Calculated properties

| crystal | space group | system | method | cell volume per atom [Å3/atom] | measured |
|---|---|---|---|---|---|
| C12Cl8N4O2 | C2/m, no. 12 | - | SevenNet-l3i5+D3(BJ) (machine-learned potential) | 15.8 | - |
| Rb2MoBr5I | I4mm, no. 107 | - | SevenNet-l3i5 (machine-learned potential) | 36.5 | - |
| Zr6CuP2 | P-62m | - | HSE06 hybrid DFT | 18.8 | - |
| CoPtRh3Al3 | P4mm, no. 99 | - | DFT-LDA | 12.7 | - |
| ZrTa3C2 | C2/m, no. 12 | - | r2SCAN meta-GGA | 14.5 | - |
| BeZn2Se2Te | P3m1, no. 156 | - | MACE-MPA-0 (machine-learned potential) | 23.5 | - |
| Bi3Sb2Se2 | C2/m, no. 12 | - | PET-OMAD-S (machine-learned potential) | 31.1 | - |
| MnBi2AlO6 | R3 | - | MACE-MPA-0 (machine-learned potential) | 12.4 | - |
| calcium ferrite-type CaAl2O4 | - | pressure: 16 GPa | CHGNet 0.3.0 (machine-learned potential) | 9.0 | CaAl2O4 (P21/c) at ambient pressure: volume 12.76 Å³/atom (diffraction) |
| C5H5Br3GaN | P2_1/c, no. 14 | - | PET-MAD-S 1.6+D3(BJ) (machine-learned potential) | 16.3 | volume 16.45 Å³/atom (123 K, diffraction) |
| Ti3MoPd2 | P-3m1 | at 8 GPa | r2SCAN meta-GGA | 14.9 | - |
| CuAuInSn2 | P3m1, no. 156 | - | DFT-LDA | 21.3 | - |